{"compound": "NaSn₂", "space_group": "I4/mmm", "method": "r2SCAN meta-GGA", "enthalpy of formation [eV/atom]": -0.08, "measured": "NaSn2 (C2/m): formation enthalpy -62.75 kJ/mol (298 K, acid solution calorimetry)"}
{"compound": "Hg₆S₅Se", "space_group": "P3m1", "method": "PET-MAD-S 1.6 (machine-learned potential)", "enthalpy of formation [eV/atom]": -0.23}
{"compound": "AuCuIn₂O₄", "space_group": "C2/m", "method": "MACE-MPA-0+D3(BJ) (machine-learned potential)", "incompressibility [GPa]": 108}
{"compound": "Al2CS", "space_group": "R3m", "method": "DFT (PBEsol)", "incompressibility [GPa]": 96}
{"compound": "ordered InP₀.₅Sb₀.₅", "space_group": "R3m", "system": "at a pressure of 8 GPa", "method": "DFT (PBEsol)", "volume per atom [Å³/atom]": 26.5}
{"compound": "MgO", "space_group": "Fm-3m", "method": "r2SCAN meta-GGA", "static dielectric constant κ": 9.7, "measured": "static permittivity 9.7 (298 K)"}
{"compound": "Mo₃S₄Te₂", "system": "atomically thin sheet, +0.8% uniaxial strain along the shortest lattice vector", "method": "Stillinger-Weber (force field)", "energy relative to the unstrained structure [meV/atom]": 0.474, "σ2D (uniaxial, tensile positive) [N/m]": 0.615}
{"compound": "NbMo₃S₃Se₂Te₃", "space_group": "Pm", "system": "uniaxial [100] strain of +0.75%", "method": "PBE+D3(BJ)", "energy relative to the unstrained structure [meV/atom]": 0.338, "uniaxial normal stress (compression negative) [GPa]": 0.956}
{"compound": "CdSn4S2Te3", "space_group": "I4mm", "system": "on the lattice of PbSn4S2Te3", "method": "r2SCAN meta-GGA", "calculated electronic band gap [eV]": 0.00}
{"compound": "Ru₃CoAl₆", "space_group": "P3m1", "method": "PW91", "near-Fermi-level density of states (DOS, window half-width ≈ 0.2 eV) [states/eV per atom]": 0.503}
{"compound": "ordered In₀.₅Al₀.₅As₀.₅Sb₀.₅", "space_group": "Pmm2", "method": "DFT (PBE)", "near-Fermi-level density of states (DOS, window half-width ≈ 0.2 eV) [states/eV per atom]": 0.399}
{"compound": "Hf₃Cu₄Ga₂", "space_group": "P6̄2m", "method": "PET-OMAD-S (machine-learned potential)", "frequency of the lowest Γ-point optical mode (negative values denote imaginary frequencies) [1/cm]": 85.91}
{"compound": "tetragonal perovskite BaTiO₃", "method": "DFT (PBEsol)", "calculated lowest direct band-gap energy E_dir [eV]": 2.200, "measured": "smallest direct gap 3.05 eV (tetragonal, single crystal, 298 K, from k^2 extrapolation, optical absorption edge)"}
{"compound": "La₂CdSnO₆", "space_group": "P4/mmm", "method": "DFT (PBEsol)", "crystallographic density Dx [g cm⁻³]": 7.098, "avg. NN distance rNN [Å]": 2.177, "lattice constant a [Å]": 4.124, "c-axis length [Å]": 8.320, "avg. NN distance at the Cd site (6 neighbors) [Å]": 2.105}
{"compound": "TiFePtNi", "space_group": "Pmmm", "system": "on the lattice of MnFePtNi", "method": "DFT (PBE)", "avg. NN distance rNN [Å]": 2.629, "avg. NN distance at the Ti site (12 neighbors) [Å]": 2.648}
{"compound": "ZnAl2O4", "space_group": "Fd-3m", "system": "on the lattice of ZnGa2O4", "method": "DFT (PBE)", "modulus of rigidity (Hill average) [GPa]": 86.41, "Hill Young's modulus EH [GPa]": 208.5, "c11 [GPa]": 190.1, "c12 [GPa]": 82.47, "c44 [GPa]": 118.7, "measured": "unstrained ZnAl2O4 (gahnite, Fd-3m): shear modulus 95.1 GPa (Voigt-Reuss-Hill average, Brillouin scattering); unstrained ZnAl2O4 (spinel, Fd-3m): Young's modulus 242 GPa (ceramic, fully dense), C11 295 GPa (single crystal, 298 K, Brillouin scattering), C12 163 GPa (single crystal, 298 K, Brillouin scattering), C44 139 GPa (single crystal, 298 K, Brillouin scattering)"}
{"compound": "ordered Sc₀.₅In₀.₅N", "space_group": "P4/mmm", "system": "uniaxial [110] strain of +1.2%", "method": "DFT-LDA", "volume per atom [Å³/atom]": 11.8}
{"compound": "V2Se5", "space_group": "I4/mmm", "system": "at 1.5 GPa", "method": "WC", "near-Fermi-level density of states (DOS, window half-width ≈ 0.2 eV) [states/eV per atom]": 0.711}
{"compound": "ordered InP₀.₃₇₅As₀.₆₂₅", "space_group": "Pm", "method": "r2SCAN meta-GGA", "enthalpy of formation [eV/atom]": -0.38}
{"compound": "NaBaCeSbO6", "space_group": "F-43m", "system": "-0.5% uniaxial strain along [111]", "method": "SevenNet-l3i5+D3(BJ) (machine-learned potential)", "energy relative to the unstrained structure [meV/atom]": 0.038, "uniaxial normal stress (compression negative) [GPa]": -0.355}
{"compound": "fluorite-type SnO2", "space_group": "Fm-3m", "method": "DFT (PBEsol)", "calculated lowest direct band-gap energy E_dir [eV]": 1.789, "measured": "SnO2 (rutile, P42/mnm): band gap 3.5 eV"}
{"compound": "ordered Mg₀.₂₅Zn₀.₇₅O", "space_group": "P3m1", "system": "-1.5% (101̄0) biaxial strain", "method": "rigid-ion Morse (force field)", "energy relative to the unstrained structure [meV/atom]": 2.331, "average in-plane stress (tensile positive) [GPa]": -2.086}
{"compound": "In₃PAs₂", "space_group": "C2", "system": "C2-ordered, unlike-pair fraction 50%", "method": "PET-OMAD-S+D3(BJ) (machine-learned potential)", "volume per atom [Å³/atom]": 26.4}
{"compound": "Y₂CdS₄ thiospinel", "system": "+1% (001) biaxial strain", "method": "r2SCAN meta-GGA", "remark": "without LO-TO splitting", "maximum zone-center phonon frequency (no LO-TO splitting) [1/cm]": 331}
{"compound": "CdMnS₂", "space_group": "Cm", "system": "uniaxial [100] strain of +2.4%", "method": "r2SCAN meta-GGA", "remark": "doubtful", "hole effective mass (harmonic mean over directions) [m_0]": 0.596}
{"compound": "BaSrTiSnO₆", "space_group": "Pmm2", "method": "DFT (PBE)", "calculated electronic band gap [eV]": 3.06}
{"compound": "zinc-blende TaC", "system": "at a pressure of 3 GPa", "method": "r2SCAN meta-GGA", "remark": "doubtful: it includes the strain energy of another functional's geometry", "enthalpy referenced to the rock salt (B1) polymorph [meV/atom]": 515.4}
{"compound": "ordered BeI₁.₂₅Br₀.₇₅", "space_group": "P1", "method": "r2SCAN+D3(BJ)", "volume per atom [Å³/atom]": 32.0}
{"compound": "FeSe", "space_group": "Cmme", "system": "under biaxial strain of +1.5% in the (001) plane, other dimensions fixed", "method": "r2SCAN meta-GGA", "magnetization M [μB per atom]": 0.00}
{"compound": "CuInS₂", "space_group": "P3m1", "method": "PET-MAD-S 1.6 (machine-learned potential)", "frequency of the lowest Γ-point optical mode (negative values denote imaginary frequencies) [1/cm]": 37.67}
{"compound": "Ga₄Al₃As₆P", "space_group": "I4̄m2", "method": "GFN1-xTB (tight binding)", "frequency of the lowest Γ-point optical mode (negative values denote imaginary frequencies) [1/cm]": 41.16}
{"compound": "ScAlO3", "space_group": "R3c", "system": "+3% biaxial strain in the (0001) plane, other dimensions held", "method": "SevenNet-0 (machine-learned potential)", "remark": "without LO-TO splitting", "maximum zone-center phonon frequency (no LO-TO splitting) [1/cm]": 637}